Computed values

orthorhombic Ba3 O9 Sn1 Ti2 (Amm2) | TPSS | theoretical band gap Eg: 2.34 eV
tetragonal Al1 Co1 Ge1 Ru1 (P4mm) | GGA-PBE | theoretical band gap Eg: 0.00 eV
monoclinic Al2 I2 P2 Zn1 (C2), C2 configuration, 50% heteroatomic pairs | GGA-PBE | theoretical band gap Eg: 1.09 eV
tetragonal As1 In2 P1 (P4̄m2) | PBE+SOC | theoretical band gap Eg: 0.20 eV
trigonal Cr1 Mo3 S4 Se4 (P3m1) | r²SCAN+rVV10 | theoretical band gap Eg: 0.00 eV
CaSnO3 (Pm-3m), on the lattice of PbSnO3 | DFT-LDA | theoretical band gap Eg: 1.13 eV; vs experimental value: unstrained CaSnO3 (Pnma): optical gap = 4.44 eV (at an unstated temperature)
perovskite MgGeO₃ (Pnma) | HSE06@PBE | theoretical band gap Eg: 4.68 eV; vs experimental value: MgGeO3 (Pbca): optical gap = 5.68 eV (polycrystal, 295 K, diffuse reflectance)
hexagonal La2O2S (P-3m1), -2.4% uniaxial strain along [0001] | r²SCAN | theoretical band gap Eg: 3.49 eV
hexagonal In2 S1 Se1 (P6̄m2) | GW (G0W0@PBEsol) | theoretical band gap Eg: 0.98 eV
CaGa4O7 (C2/c), -3% uniaxial strain along [001] | HSE06@PBE | theoretical band gap Eg: 4.06 eV
tetragonal Ge1 O2 Sn1 (P4/nmm), +4.5% biaxial strain in (001), no Poisson relaxation | HSE06@PBE | theoretical band gap Eg: 2.13 eV
orthorhombic Al1 As3 Ga2 (Imm2), +2% biaxial strain in (001), no Poisson relaxation | PBEsol+D3(BJ) | theoretical band gap Eg: 0.71 eV
trigonal Mg4 O8 Si1 Ti1 (P3m1) | HSE | theoretical band gap Eg: 6.31 eV
tetragonal Cu1 In2 Te4 (I4̄), ε_biax = +1% in the (100) plane | GGA-PBE | theoretical band gap Eg: 0.00 eV
tetragonal Ni1 P4 Si3 (I4̄2m), at 2 GPa | GGA-PBE | theoretical band gap Eg: 0.32 eV
monoclinic P1 Se3 Sr1 (P2₁/c), ε_biax = +1.5% in the (001) plane | WC | theoretical band gap Eg: 2.15 eV